{"compound": "wurtzite cadmium selenide", "system": "+1.5% biaxial strain in the (0001) plane", "experiment": "unstrained CdSe (hexagonal, P63mc): band gap = 1.7 eV", "method": "DFT-PBEsol", "calculated smallest direct gap [eV]": 0.502}
{"compound": "CuBiSbCl", "space_group": "P3m1", "method": "DFT (LDA)", "calculated smallest direct gap [eV]": 0.701}
{"compound": "La2Y2Lu2O9", "space_group": "P3m1", "system": "-1.2% uniaxial strain along [0001]", "method": "DFT-r2SCAN", "calculated smallest direct gap [eV]": 4.203}
{"compound": "Sr2SnZrO6", "space_group": "Pmm2", "system": "at 12 GPa", "method": "HSE06@PBE", "calculated smallest direct gap [eV]": 5.490}
{"compound": "In2Ga3AlN6", "space_group": "Cm", "system": "+3% biaxial strain in the (001) plane", "method": "HSE06@PBE", "calculated smallest direct gap [eV]": 2.025}
{"compound": "Cu2O (dicopper oxide)", "space_group": "Pn-3m", "system": "+3% uniaxial strain along [111]", "experiment": "unstrained Cu2O (cuprite, Pn-3m): band gap = 2.15 eV (time-resolved two-photon photoemission)", "method": "HSE06+D3(BJ)", "calculated smallest direct gap [eV]": 2.040}
{"compound": "Hf4S7Se", "space_group": "R3m", "method": "HSE03", "calculated smallest direct gap [eV]": 1.099}
{"compound": "zinc-blende SiGe", "space_group": "F-43m", "method": "GW (G₀W₀@PBEsol)", "calculated smallest direct gap [eV]": 2.520}
{"compound": "Cd2WGeO6", "space_group": "R3", "method": "DFT-PBE", "calculated smallest direct gap [eV]": 1.516}
{"compound": "Al5C3N", "space_group": "P63/mmc", "system": "+2% uniaxial strain along [0001], other dimensions held", "method": "DFT-PBEsol", "calculated smallest direct gap [eV]": 2.064}
{"compound": "BiSbS3", "system": "sheet, on the lattice of BiSbSe3", "method": "HSE06@PBE", "calculated smallest direct gap [eV]": 1.750}
{"compound": "wurtzite gallium(III) nitride", "system": "-1% biaxial strain in the (0001) plane", "experiment": "unstrained GaN (wurtzite, P63mc): band gap = 3.51 eV (2 K)", "method": "GW (G₀W₀@PBEsol)", "calculated smallest direct gap [eV]": 3.227}
{"compound": "Ta2O5", "space_group": "I4/mmm", "experiment": "Ta2O5 (Amm2): band gap = 4.0 eV (powder, diffuse reflectance)", "method": "HSE06@PBE", "calculated smallest direct gap [eV]": 3.466}
{"compound": "SnCdO2", "space_group": "P4mm", "system": "at 4.5 GPa", "method": "HSE06@PBE", "calculated smallest direct gap [eV]": 1.393}
{"compound": "ScPb2NbO6", "space_group": "Amm2", "system": "+2% biaxial strain in the (001) plane, other dimensions held", "experiment": "unstrained ScPb2NbO6 (alloy, Pm-3m): band gap = 3.2 eV (optical absorption edge)", "method": "LAK", "calculated smallest direct gap [eV]": 3.304}
{"compound": "ZrTiO4", "space_group": "Cm", "experiment": "ZrTiO4 (alloy, Pbcn): band gap = 3.65 eV (diffuse reflectance at room temperature)", "method": "DFT-PBEsol", "calculated smallest direct gap [eV]": 3.027}
{"compound": "ZrNF (zirconium nitride fluoride)", "space_group": "F-43m", "method": "DFT-HSE06", "calculated smallest direct gap [eV]": 5.274}
{"compound": "AlF3 (aluminum trifluoride)", "space_group": "Pm-3m", "system": "+1.5% biaxial strain in the (111) plane", "experiment": "unstrained AlF3 (R-3c): band gap = 11.0 eV (approximate value)", "method": "PBE+D3(BJ)", "calculated smallest direct gap [eV]": 8.236}
{"compound": "Ba2LaNbO6", "space_group": "C2/m", "method": "HSE06@PBE", "calculated smallest direct gap [eV]": 5.174}
{"compound": "InAl3O6", "space_group": "R3", "system": "+1.5% biaxial strain in the (10-10) plane", "method": "DFT-PBEsol", "calculated smallest direct gap [eV]": 3.337}
{"compound": "rock-salt lead(II) telluride", "experiment": "smallest direct gap = 0.32 eV (rocksalt, 300 K, direct)", "method": "r2SCAN+rVV10", "calculated smallest direct gap [eV]": 1.015}
{"compound": "zinc-blende silicon carbide", "system": "+1.5% uniaxial strain along [110]", "experiment": "unstrained SiC (3C, F-43m): smallest direct gap = 6.0 eV (298 K)", "method": "HSE06@PBE", "calculated smallest direct gap [eV]": 5.616}
{"compound": "HfTiZr2O8", "space_group": "Immm", "system": "on the lattice of HfTiGe2O8", "method": "B3LYP", "calculated smallest direct gap [eV]": 5.005}
{"compound": "AlN", "space_group": "P-6m2", "experiment": "AlN (F-43m): smallest direct gap = 5.93 eV (film, spectroscopic ellipsometry)", "method": "mBJ", "calculated smallest direct gap [eV]": 2.889}
{"compound": "BaNaAgSnSe4", "space_group": "C2", "system": "at 2 GPa", "method": "HSE06@PBE", "calculated smallest direct gap [eV]": 1.993}
{"compound": "Hf2TiSe6", "system": "sheet", "method": "DFT-PBE", "remark": "doubtful: the gap is so narrow that the bands may be crossed or inverted", "calculated smallest direct gap [eV]": 0.597}
{"compound": "MgZnO2", "space_group": "P3m1", "system": "-1% biaxial strain in the (0001) plane", "experiment": "MgZnO2 (alloy, P63mc): band gap = 4.5 eV (film)", "method": "PBE0@PBE", "calculated smallest direct gap [eV]": 4.077}
{"compound": "GeSi7", "space_group": "Amm2", "system": "+1% uniaxial strain along [001], other dimensions held", "method": "DFT-PBEsol", "calculated smallest direct gap [eV]": 0.567}
{"compound": "BSb", "system": "sheet", "method": "r2SCAN+rVV10", "calculated smallest direct gap [eV]": 0.447}
{"compound": "Ge4S2SeTe", "space_group": "Pm", "method": "DFT (LDA)", "calculated smallest direct gap [eV]": 0.483}
{"compound": "In2AlAs3", "space_group": "P3m1", "system": "-1% uniaxial strain along [1-100]", "method": "HSE03", "calculated smallest direct gap [eV]": 0.863}
{"compound": "In2GaAlAs2P2", "space_group": "Pmm2", "system": "+4.5% shear strain between [100] and [010]", "method": "PBE+D3(BJ)", "calculated smallest direct gap [eV]": 0.975}